CsLaS2 (#160) by r²SCAN (remark: without LO-TO splitting) -> highest Γ-point phonon frequency 244 1/cm
HfRhPtIn (#119) by HSE06 -> DOS near E_F (about ±0.2 eV) 0.128 states/eV per atom
Ba2Zn4AlGaGe2 (#38) by HSE06 -> computed E_gap 0.00 eV
IrF3 (#167) by vdW-DF-C09 -> E_f -1.37 eV/atom; vs measured: formation enthalpy -1013 kJ/mol for Ir2F6 (0 K)